Simulation summary

MgH12TeO9 (space group R3, no. 146) / PBEsol / a-axis length: 8.931 Å / unit-cell edge length c: 8.533 Å / volumetric mass density: 2.603 g/cm3 / mean NN distance: 1.171 Å; vs measured: a = 9.029, c = 8.979 Å
TiSnSSe3 (space group Cm, no. 8), under biaxial strain of +2% in the (100) plane / r2SCAN+D3(BJ) / a-axis length: 13.48 Å / b-axis lattice constant: 3.699 Å / unit-cell edge length c: 6.615 Å / volumetric mass density: 4.998 g/cm3 / mean NN distance: 2.565 Å / shortest Ti–neighbor distance in the first coordination shell: 2.420 Å